Simulation summary

Q: What does r2SCAN meta-GGA give for hexagonal niobium monosulfide (NbS) (P-6m2) (-2% biaxial strain in the (10-10) plane) (remark: without LO-TO splitting)?
A: The highest phonon wavenumber at q = 0 (without LO–TO splitting) is 383 1/cm.

Q: What does PBEsol+DMFT give for tetragonal SrMn2As2 (I4/mmm) (at 0.5 GPa)?
A: The calculated band-gap energy is 0.45 eV.

Task: estimate the DFT (PBEsol) result for Ca2GeO4 (Pbam).
Answer: low-frequency dielectric constant 24.0

Task: estimate the DFT-LDA result for rhombohedral ScZn2SbO6 (R3) (+3.6% uniaxial strain along [0001]).
Answer: atomic volume 11.1 Å^3/atom

Experiment gives InN (F-43m) a highest zone-centre phonon of 457 cm⁻¹ (film, Raman scattering).
Task: estimate the DFT (PBEsol) result for rocksalt indium nitride (Fm-3m) (+1% uniaxial strain along [111], other dimensions held) (remark: without LO-TO splitting).
Answer: highest phonon wavenumber at q = 0 (without LO–TO splitting) 262 1/cm

Q: What does DFT-LDA give for tetragonal PbSnSe2 (P4/mmm) (-1.6% biaxial strain in the (001) plane) (remark: without LO-TO splitting)?
A: The highest phonon wavenumber at q = 0 (without LO–TO splitting) is 108 1/cm.

Task: estimate the HSE06 hybrid DFT result for tetragonal Pd8B3C (P422).
Answer: D(E) averaged from about 0.4 eV below to about 0.4 eV above EF 0.295 states/eV per atom

Task: estimate the HSE06 hybrid DFT result for YVN2 (P63/mmc).
Answer: C33 590.6 GPa, C44 149.6 GPa, ν_VRH 0.232, longitudinal wave velocity of the polycrystalline aggregate 8.351 km s⁻¹, polycrystalline transverse sound velocity 4.932 km s⁻¹ and Debye temperature from elastic constants 733.9 K

Q: What does DFT (PBEsol) give for orthorhombic Hg3SSe2 (Imm2)?
A: The lowest q = 0 optical phonon frequency ν_opt (minus sign if imaginary) is 21.19 1/cm.

Q: What does TM give for Mg2TiO4 (C2/m) (on the lattice of Mg2HfO4)?
A: The calculated band-gap energy is 2.63 eV.

Task: estimate the HSE06 hybrid DFT result for rhombohedral CdAlAsSe (R3m) (remark: doubtful: it includes the strain energy of another functional's geometry).
Answer: formation energy per atom -0.68 eV atom⁻¹

Task: estimate the HSE06+BSE result for CdI2-type SiS2 (P-3m1) (at 4.5 GPa).
Answer: Eb (lowest direct exciton) 0.222 eV and index of refraction n at a wavelength of 589 nm accounting for electron-hole attraction 2.932

Q: What does TM give for monoclinic Mg2CdTe3 (Cc)?
A: The atomic volume is 33.5 Å^3/atom.

Q: What does DFT (PBEsol) give for tetragonal Ti4Cr (I4/m)?
A: The bulk modulus B is 126 GPa.

Task: estimate the PBEsol+D3 result for cubic Na2CaZnF6 (Fm-3m).
Answer: effective mass of electrons 0.56 m_e

Task: estimate the HSE06 hybrid DFT result for ScTeH (P-6m2).
Answer: atomic volume 16.5 Å^3/atom

Q: What does rVV10 give for trigonal HfSn3S6Te2 (P3m1)?
A: The lowest q = 0 optical phonon frequency ν_opt (minus sign if imaginary) is 15.04 1/cm.

Q: What does DFT (PBEsol) give for Zr2C (P42/mnm)?
A: The D(E) averaged from about 0.2 eV below to about 0.2 eV above EF is 0.727 states/eV per atom, the Drude ħω_p (rms average over x, y and z) is 4.033 eV, the intraband plasma frequency ωp (E ∥ ab) is 3.924 eV, the free-carrier plasma energy in the c direction is 4.243 eV, the direction-averaged ρλ is 12.28 10⁻¹⁶ Ω m² and the in-plane ρ0 × λ (⊥ c) is 12.74 10⁻¹⁶ Ω m².

Task: estimate the DFT (PBEsol) result for trigonal BaInSnH (P3m1).
Answer: calculated band-gap energy 0.41 eV

Q: What does DFT (PBEsol) give for LaIr2In2 (I4/mmm)?
A: The arithmetic mean of the Voigt and Reuss shear moduli is 9.51 GPa, the Young's modulus E in the Hill approximation is 27.75 GPa and the ν_VRH is 0.460.

Q: What does r2SCAN meta-GGA give for KInW2O8 (P-3m1)?
A: The low-frequency dielectric constant is 6.2.

As measured, unstrained CaSnO3 (R-3) has a volume of 13.29 Å³/atom (diffraction).
Q: What does r2SCAN meta-GGA give for CaSnO3 (R-3) (-1% biaxial strain in the (0001) plane)?
A: The atomic volume is 13.2 Å^3/atom.

Task: estimate the HSE06 hybrid DFT result for tetragonal CaLiAs (I4/mmm) (remark: doubtful).
Answer: calculated band-gap energy 0.27 eV

Q: What does HSE06 hybrid DFT give for monoclinic RbKSb2S4 (C2) (-0.8% biaxial strain in the (001) plane) (remark: without LO-TO splitting)?
A: The highest phonon wavenumber at q = 0 (without LO–TO splitting) is 350 1/cm.

Q: What does DFT (PBEsol) give for hexagonal Sr5Mg (P-6m2)?
A: The formation energy per atom is 0.04 eV atom⁻¹.

Q: What does DFT (PBEsol) give for tetragonal In2GaSb3 (I-4m2)?
A: The atomic volume is 32.5 Å^3/atom.

Q: What does PBEsol+D3(BJ) give for CaBiO2Cl (P21/m)?
A: The atomic volume is 18.6 Å^3/atom.

Q: What does r2SCAN meta-GGA give for rutile tin dioxide (+2.4% uniaxial strain along [100], other dimensions held)?
A: The strain energy Es is 5.356 meV/atom and the σ_uniaxial (tensile > 0) is 5.806 GPa.

Task: estimate the r2SCAN meta-GGA result for rhombohedral Hf2GaN (R3m) (at 10 GPa).
Answer: ρ(300 K) 20.3 μΩ cm

Q: What does DFT (PBEsol) give for hexagonal Hf6PtAl2 (P-62m) (at 8 GPa)?
A: The lowest q = 0 optical phonon frequency ν_opt (minus sign if imaginary) is 85.19 1/cm.

Q: What does DFT (PBEsol) give for orthorhombic CsCuCdTe2 (Cmme)?
A: The atomic volume is 33.7 Å^3/atom.

Task: estimate the SG4 result for tetragonal BeZnS2 (P-4m2).
Answer: lowest q = 0 optical phonon frequency ν_opt (minus sign if imaginary) 139.0 1/cm